DFT results

Formula; Space group; Case; Method; Remark; Result; measured
BiCuO₂; #71; -1.5% biaxial strain in the (010) plane; DFT-r2SCAN; -; "lattice parameter along the a axis 3.932 Å; b-axis length 5.966 Å; c lattice constant 11.03 Å; mass density 7.822 g/cm3; mean NN distance 1.905 Å; min. O–1NN distance 1.810 Å"; -
PbSrSe₂; #166; -; DFT (LDA); -; θD from the mean sound velocity 230.6 K; -
NbTaZr₂N₄; #187; -; DFT-PBE; -; lowest q = 0 optical phonon frequency ν_opt (minus sign if imaginary) 91.22 cm-1; -
PbGe₂Se₃; #164; -; DFT-PBE; doubtful: the gap is so narrow that the bands may be crossed or inverted; calculated minimum direct band gap 0.065 eV; -
SnHfO₄; #164; -2% biaxial strain in the (0001) plane; DFT (LDA); -; calculated band gap 2.47 eV; -
MnTe; P63/mmc; +1% biaxial strain in the (0001) plane; AM05; -; calculated band gap 0.00 eV; MnTe (P63/mmc): band gap = 1.3 eV (roughly, an indirect gap, at liquid-helium temperature, on a bulk sample)
Fe2IrPtNi4; Pmm2; -; optB88-vdW; -; net magnetic moment μ 1.10 μB/atom; -
GeSi₂N₄; #9; -0.8% uniaxial strain along [100]; HSE06@PBE; -; calculated minimum direct band gap 4.861 eV; -
Al₂NiTi; #139; +3% uniaxial strain along [001]; MEAM (force field); doubtful: it relaxed to a cell whose proportions differ from the given one's by over 8%; "strain energy Es 1.591 meV/atom; σ (uniaxial, tension positive) 0.983 GPa"; -
Pb₂SeSO₆; #6; +1% biaxial strain in the (010) plane; SevenNet-0 (machine-learned potential); -; average volume per atom 16.4 A^3/atom; -
NiPdFe₂; #156; at 15 GPa; DFT-PBEsol; -; volume change -11.42 %; -
Co2GeSi; Pmn21; -; PET-OMat-S (machine-learned potential); -; average volume per atom 12.5 A^3/atom; -
CdI₂ (cadmium(II) iodide); -; sheet, -1.5% biaxial strain in its plane; HSE06@PBE; -; calculated minimum direct band gap 3.597 eV; -
stishovite (silicon dioxide); #136; -; DFT-r2SCAN; -; average volume per atom 7.8 A^3/atom; volume = 7.77 Å³/atom (diffraction)
β-dimolybdenum nitride; -; -; DFT (LDA); -; "lattice parameter along the a axis 4.197 Å; c lattice constant 7.922 Å; mass density 9.803 g/cm3; mean NN distance 2.065 Å"; a = 4.204 Å (β, tetragonal), density = 9.3 g/cm³ (β, tetragonal)
Sn (tin); #74; -; MS2; -; calculated band gap 0.00 eV; Sn (α): band gap = 0.0 eV (300 K, direct)